Crystal	Symmetry	Case	Theory	Remark	Result	measured
tetragonal CsK2OsO4(1 0 0)	I-4m2	6.4 Å film	r2SCAN meta-GGA	-	largest local magnetic moment (spin contribution) 0.401 μB	-
V2CdCl6	C2/m	sheet, 1 layer	HSE06 hybrid DFT	not the ground state	largest local magnetic moment (spin contribution) 2.645 μB	-
monoclinic La2NiPtO6	C2/m	neutral Pt-on-La antisite (Pt_La), 30-atom cell	r2SCAN+rVV10	not the ground state	largest local magnetic moment (spin contribution) 1.634 μB	-
rhombohedral CuAlF6	R-3	-	r2SCAN meta-GGA	-	largest local magnetic moment (spin contribution) 1.205 μB; median of the optical transition energies 3.499 eV	-
trigonal NbVI6	P-31m	neutral Cu interstitial (Cu_i), 24-atom cell	r2SCAN+D3(BJ)-ATM	-	largest local magnetic moment (spin contribution) 2.590 μB	-
rhombohedral InMn2GaO6	R3	-	WC	-	largest local magnetic moment (spin contribution) 4.269 μB	-
Cu2SO5	C2/m	-	r2SCAN+D3(BJ)-ATM	-	largest local magnetic moment (spin contribution) 0.703 μB	ordered moment = 0.86 μB (monoclinic dolerophanite, for Cu, 1.5 K, neutron powder diffraction)
cubic Y2O3	-	W-on-Y substitution (W_Y) (site 2 of 2), 1 in 16	PBEsol+SOC	doubtful: differences from other cells or methods may come from unequal k-meshes, smearings or other settings	largest local magnetic moment (spin contribution) 1.904 μB	-